compound & symmetry & system & theory & remark & result & observed \\
\hline
cesium tetrafluoromanganate(II) & I4/mmm, #139 & - & WC & - & highest spin magnetic moment among all atomic sites 4.403 μ_B & - \\
barium nickel oxide Ba6Ni5O15 & R32, #155 & under an applied pressure of 6 GPa & BEEF-vdW & - & highest spin magnetic moment among all atomic sites 1.485 μ_B & - \\
wolframite-type NiMoO4 & P2/c & -3% biaxial strain in the (001) plane & hybrid DFT (HSE06) & - & highest spin magnetic moment among all atomic sites 1.711 μ_B; strain energy per atom 18.46 meV atom⁻¹; avg. in-plane stress (+ = tension) -9.361 GPa & unstrained NiMoO4 (C2/m): ordered moment 1.62 μB (for Ni, 1.5 K, neutron powder diffraction) \\
barium ruthenium oxide Ba3RuO6 & C2/m, #12 & - & hybrid DFT (HSE06) & - & highest spin magnetic moment among all atomic sites 1.435 μ_B & - \\
silver potassium manganese telluride AgKMnTe2 & I-4m2, #119 & - & hybrid DFT (HSE06) & - & highest spin magnetic moment among all atomic sites 4.377 μ_B & - \\
yttrium chromium aluminum oxide YCr2AlO6 & R3, #146 & R3 ordering, 100% unlike pairs & DFT (r2SCAN) & - & highest spin magnetic moment among all atomic sites 2.583 μ_B & - \\
C14H24N2NiO15P4 & C2/c, #15 & (001) biaxial strain, ε = +2% & optB86b-vdW+U & - & highest spin magnetic moment among all atomic sites 1.796 μ_B & - \\
Mg2Pt9Ir & P4/mmm & - & PBEsol+SOC & doubtful & highest spin magnetic moment among all atomic sites 0.335 μ_B & - \\
copper aluminum fluoride CuAlF6 & P-3, #147 & (0001) biaxial strain, ε = -2.4% & DFT (PBEsol) & doubtful & highest spin magnetic moment among all atomic sites 0.960 μ_B; strain energy per atom 3.060 meV atom⁻¹; avg. in-plane stress (+ = tension) -1.548 GPa & - \\
InCrBF6 & P1, #1 & parallel spin configuration & DFT (r2SCAN) & - & highest spin magnetic moment among all atomic sites 3.436 μ_B & - \\
copper gallium iron oxide Cu2GaFeO4 & P-6m2, #187 & applied [1-100]–[0001] shear of +2.25% & r²SCAN+rVV10 & - & highest spin magnetic moment among all atomic sites 4.038 μ_B & - \\
Ca2ScFe3O8 & Cm & on the lattice of Ca2ScIn3O8 & hybrid DFT (HSE06) & - & highest spin magnetic moment among all atomic sites 4.175 μ_B & - \\
dysprosium silver selenide DyAgSe2 & R-3m, #166 & - & PBEsol+U+SOC & - & highest spin magnetic moment among all atomic sites 4.852 μ_B; maximum absolute local orbital moment 2.964 μ_B & - \\
Cr3As2O8 & P-1 & - & DFT (PBEsol) & not the ground state; doubtful: two programs disagree under PBEsol & highest spin magnetic moment among all atomic sites 3.138 μ_B & - \\
CrAs2Se6 & R3, #146 & - & HSEsol & - & highest spin magnetic moment among all atomic sites 3.020 μ_B & - \\
CsKMoOF5 & Imm2, #44 & (010) biaxial strain, ε = +2% & hybrid DFT (HSE06) & - & highest spin magnetic moment among all atomic sites 0.909 μ_B; strain energy per atom 0.040 meV atom⁻¹; avg. in-plane stress (+ = tension) 0.253 GPa & - \\
CoSb2O6 & P-31m & - & hybrid DFT (HSE06) & - & highest spin magnetic moment among all atomic sites 2.762 μ_B & CoSb2O6 (P42/mnm): ordered moment 3.3 μB (for Co, give or take 0.2, extrapolated to 0 K, by neutron diffraction) \\
copper trifluoride & C2/m, #12 & - & rSCAN & - & highest spin magnetic moment among all atomic sites 1.171 μ_B & - \\
strontium nickel fluoride Sr2NiF6 & Cmce, #64 & - & hybrid DFT (HSE06) & - & highest spin magnetic moment among all atomic sites 1.801 μ_B & - \\
cesium chromium oxide Cs3CrO8 & I-42m, #121 & - & RS-DDH & - & highest spin magnetic moment among all atomic sites 1.459 μ_B & - \\
FeS6F2 & P-1, #2 & AFM, alternating (010) planes & hybrid DFT (HSE06) & - & highest spin magnetic moment among all atomic sites 3.669 μ_B & - \\
cupric chromate & Cmcm, #63 & - & hybrid DFT (HSE06) & - & highest spin magnetic moment among all atomic sites 0.780 μ_B & - \\
vanadium monotelluride & Cmcm, #63 & cell parameters taken from VSe & DFT (r2SCAN) & - & highest spin magnetic moment among all atomic sites 2.300 μ_B & - \\
CsFeI2Br & C2/m & spins up-up-down & DFT (r2SCAN) & - & highest spin magnetic moment among all atomic sites 3.408 μ_B; energy relative to the FM-initialized state -0.849 meV per Fe atom & - \\
Mn2Cl2BrI & R3m & +0.5% uniaxial strain along [0001] & hybrid DFT (HSE06) & - & highest spin magnetic moment among all atomic sites 4.582 μ_B & - \\
Cu2MnGeS4 & I-42m, #121 & - & DFT (r2SCAN) & - & highest spin magnetic moment among all atomic sites 4.323 μ_B; median optical excitation energy 4.913 eV & Cu2MnGeS4 (Pmn21): ordered moment 4.3 μB (for Mn, neutron diffraction) \\
cubic perovskite potassium manganese trichloride & - & -3% biaxial strain parallel to (111), zero out-of-plane strain & SCAN+rVV10 & - & highest spin magnetic moment among all atomic sites 4.427 μ_B & unstrained KMnCl3 (orthorhombic, Pnma): ordered moment 3.78 μB (for Mn, 1.4 K) \\
V2AgO6 & P-1 & at 4 GPa & hybrid DFT (HSE06) & doubtful: the run may have ended in a false, metastable or unconverged electronic or spin state & highest spin magnetic moment among all atomic sites 0.160 μ_B & - \\
barium iridium platinum oxide BaIrPtO6 & P312, #149 & - & M06-SX & - & highest spin magnetic moment among all atomic sites 1.608 μ_B & - \\
ruthenium titanium tantalum oxide RuTiTaO6 & P42nm, #102 & (001) biaxial strain, ε = -0.5% & DFT (r2SCAN) & - & highest spin magnetic moment among all atomic sites 0.823 μ_B; strain energy per atom 0.684 meV atom⁻¹; avg. in-plane stress (+ = tension) -1.717 GPa & - \\
Rh5Co & P2/m & spins parallel & DFT-LDA & - & highest spin magnetic moment among all atomic sites 1.609 μ_B & - \\
lithium copper bromide Li3CuBr6 & R3, #146 & - & BEEF-vdW & - & highest spin magnetic moment among all atomic sites 0.573 μ_B & - \\